When Se_S (next to 2 Zr) in calcium zirconium sulfide (CaZrS3) in Pnma (substituted fraction x = 1/24) is calculated with DFT (PBEsol), the lattice constant a is 8.187 Å, the lattice constant b is 3.705 Å, the lattice constant c is 13.89 Å, the mean distance from the doped site to its 2 nearest neighbours is 2.651 Å and the change in volume per atom is 0.622 %.

When Hf2Ti2CN3 in R-3m is calculated with DFT (PBE), the lattice constant a is 3.141 Å, the lattice constant c is 30.56 Å, the density is 9.665 g/cm³, the mean distance to the nearest neighbour is 2.200 Å and the shortest distance between two atoms is 2.160 Å.

We ran r2SCAN meta-GGA on O_S in NbS2Sn in P6_3/mmc (6.25% O doping) and found that its lattice constant a is 3.323 Å, its lattice constant c is 17.47 Å, its mean distance from the doped site to its 3 nearest neighbours is 2.085 Å and its change in volume per atom is -0.669 %.

In the lab, WP2 (Cmc21) shows a = 3.165, b = 11.16, c = 4.973 Å (diffraction, on the paper's own axes) and a density of 9.17 g/cm³ (MoP2 type). We ran DFT (PBEsol) on tungsten diphosphide (WP2) in Cmc2_1 and found that its lattice constant a is 3.152 Å, its lattice constant b is 11.14 Å, its lattice constant c is 4.960 Å, its density is 9.372 g/cm³, its mean distance to the nearest neighbour is 2.268 Å and its shortest distance between two atoms is 2.164 Å.

When As_Se in ordered AlTe0.5Se0.5 in P6_3mc (substituted fraction x = 1/8) is calculated with r2SCAN+D3(BJ), the lattice constant a is 3.933 Å, the lattice constant c is 16.59 Å, the mean distance from the doped site to its 3 nearest neighbours is 2.436 Å and the change in volume per atom is -1.181 %.

We ran r2SCAN meta-GGA on MoN3W2 in P-6m2 and found that its lattice constant a is 2.860 Å and its lattice constant c is 8.669 Å.

When Ir_Co in Co2Zr in Fd-3m (substituted fraction x = 1/16) is calculated with DFT (PBEsol), the lattice constant a is 6.832 Å, the mean distance from the doped site to its 6 nearest neighbours is 2.472 Å and the change in volume per atom is 1.593 %.

When ordered Ga0.25Al0.75N in P3m1 is calculated with DFT-LDA, the lattice constant a is 3.107 Å and the lattice constant c is 10.02 Å.

We ran DFT (PBEsol) on ordered Cd0.5Zn0.5S0.75Se0.25 in P3m1 and found that its lattice constant a is 3.972 Å and its lattice constant c is 13.22 Å.

We ran PBE+D3(BJ) on Y substituting for Zr in Hf2ZrS3Se3 in P3m1 (1 in 4) and found that its lattice constant a is 3.686 Å, its lattice constant c is 17.64 Å, its mean distance from the doped site to its 6 nearest neighbours is 2.719 Å and its change in volume per atom is 0.238 %.

When Cl_N in delta′-niobium(III) nitride in P6_3/mmc (substituted fraction x = 1/18) is calculated with DFT (PBEsol), the lattice constant a is 2.981 Å, the lattice constant c is 5.568 Å, the mean distance from the doped site to its 6 nearest neighbours is 2.349 Å and the change in volume per atom is 2.750 %.

We ran DFT (PBEsol) on CoNiSi4 in P-1 and found that its lattice constant a is 3.769 Å, its lattice constant b is 6.532 Å and its lattice constant c is 6.536 Å.

When Sb_Zn (site 1 of 2) in ordered Cd0.25Hg0.25Zn0.5Se0.5Te0.5 in Pm (12.5% Sb doping) is calculated with DFT (PBEsol), the lattice constant a is 7.502 Å, the lattice constant b is 4.354 Å, the lattice constant c is 7.557 Å, the mean distance from the doped site to its 4 nearest neighbours is 2.928 Å and the change in volume per atom is 3.522 %.

We ran DFT (PBE) on Cl_Se in stannic selenide (SnSe2) in I-42d (substituted fraction x = 1/20) and found that its lattice constant a is 6.342 Å, its lattice constant c is 10.55 Å, its mean distance from the doped site to its 2 nearest neighbours is 2.727 Å and its change in volume per atom is 2.169 %.

We ran DFT (PBEsol) on Ga substituting for C in Na2PdC2 in P-3m1 (under -2% of biaxial strain in the (0001) plane (on the ordered crystal's own axes), 1 in 12) and found that its lattice constant a is 4.370 Å, its lattice constant c is 5.228 Å, its mean distance from the doped site to its nearest neighbour is 1.844 Å and its change in volume per atom is -0.012 %.

When C3Ta2V in P-3m1 is calculated with DFT (PBE), the lattice constant a is 3.116 Å, the lattice constant c is 7.530 Å, the density is 11.78 g/cm³, the mean distance to the nearest neighbour is 2.179 Å and the shortest distance between two atoms is 2.145 Å.

We ran DFT (PBEsol) on Al2O6SnZn in P-3m1 and found that its lattice constant a is 3.097 Å and its lattice constant c is 13.61 Å.

We ran DFT (PBE) on Ag3SbSe3 in R3c and found that its lattice constant a is 11.51 Å, its lattice constant c is 9.507 Å, its density is 6.236 g/cm³, its mean distance to the nearest neighbour is 2.570 Å and its mean distance from Sb to its 3 nearest neighbours is 2.645 Å.

We ran DFT (PBEsol) on In_Zn (site 1 of 2) in 4H-zinc monosulfide (25% In doping) and found that its lattice constant a is 3.825 Å, its lattice constant c is 13.41 Å, its mean distance from the doped site to its 4 nearest neighbours is 2.644 Å and its change in volume per atom is 10.35 %.

We ran DFT (PBEsol) on a film, in (001) orientation, of yttrium monoantimonide (YSb) (roughly 12 angstroms thick) and found that its lattice constant a is 4.326 Å, its mean distance to the nearest neighbour is 3.022 Å and its height between the outermost atoms is 9.437 Å.

In the lab, VC (Fm-3m) shows a = 4.182 Å (293 K) and a density of 5.8 g/cm³ (NaCl type, X-ray density). We ran DFT (PBE) on rock-salt vanadium(IV) carbide and found that its lattice constant a is 4.158 Å, its density is 5.817 g/cm³, its mean distance to the nearest neighbour is 2.079 Å and its shortest distance between two atoms is 2.079 Å.

When La_Ba (site 1 of 2) in Ba2O9SrTi3 in Amm2 (substituted fraction x = 1/4) is calculated with DFT (PBEsol), the lattice constant a is 3.939 Å, the lattice constant b is 5.580 Å, the lattice constant c is 16.72 Å, the mean distance from the doped site to its 12 nearest neighbours is 2.728 Å and the change in volume per atom is -1.921 %.

When Ta_W in ordered W0.5Mo0.5SSe in P3m1 (substituted fraction x = 1/4) is calculated with r2SCAN+D3(BJ), the lattice constant a is 3.261 Å, the lattice constant c is 12.52 Å, the mean distance from the doped site to its 6 nearest neighbours is 2.495 Å and the change in volume per atom is 0.529 %.

When Zn substituting for Ag in Ag2ClBr in R-3m (under -1.5% of biaxial strain in the (0001) plane ({111} on the underlying cubic axes), 7.14% Zn) is calculated with DFT (PBE), the lattice constant a is 3.993 Å, the lattice constant c is 20.31 Å, the mean distance from the doped site to its 6 nearest neighbours is 2.644 Å and the change in volume per atom is 0.560 %.

When C3NbTa2 in C2/m is calculated with DFT (PBE), the lattice constant a is 5.484 Å, the lattice constant b is 9.512 Å and the lattice constant c is 3.167 Å.

We ran DFT (PBEsol) on Zn_Al in ordered In0.25Ga0.25Al0.5P0.25As0.75 in Amm2 (substituted fraction x = 1/8) and found that its lattice constant a is 4.020 Å, its lattice constant b is 8.118 Å, its lattice constant c is 11.44 Å, its mean distance from the doped site to its 4 nearest neighbours is 2.421 Å and its change in volume per atom is -0.393 %.

In the lab, TaC (Fm-3m) shows a = 4.456 Å and a density of 14.5 g/cm³ (fcc). We ran DFT-LDA on rock-salt tantalum(IV) carbide in Fm-3m and found that its lattice constant a is 4.410 Å, its density is 14.94 g/cm³, its mean distance to the nearest neighbour is 2.205 Å and its mean distance from C to its 6 nearest neighbours is 2.205 Å.

When W_Mo (site 1 of 4) in ordered MoS1.25Se0.75 in P3m1 (substituted fraction x = 1/12) is calculated with PBE+D3(BJ), the lattice constant a is 3.196 Å, the lattice constant c is 24.65 Å, the mean distance from the doped site to its 6 nearest neighbours is 2.463 Å and the change in volume per atom is 0.073 %.

We ran DFT (PBE) on Pd4GeSi3 in R3 and found that its lattice constant a is 6.876 Å and its lattice constant c is 8.777 Å.

When Ge_Si (next to 2 Co, 2 Ni and 6 Si) in CoNi3Si8 in Cmmm (6.25% Ge doping) is calculated with DFT (PBEsol), the lattice constant a is 7.608 Å, the lattice constant b is 10.74 Å, the lattice constant c is 3.799 Å, the mean distance from the doped site to its 10 nearest neighbours is 2.555 Å and the change in volume per atom is 1.155 %.

Experiment gives NbAs2 (C2/m) a = 9.354, b = 3.381, c = 7.799 Å (on the paper's own axes). We ran DFT (PBE) on NbAs2 in C2/m and found that its lattice constant a is 9.439 Å, its lattice constant b is 3.411 Å and its lattice constant c is 7.867 Å.

When Ag_Zn in Sb2SiZn in R3m (substituted fraction x = 1/7) is calculated with PBE+D3(BJ), the lattice constant a is 4.272 Å, the lattice constant c is 20.96 Å, the mean distance from the doped site to its 4 nearest neighbours is 2.637 Å and the change in volume per atom is 0.614 %.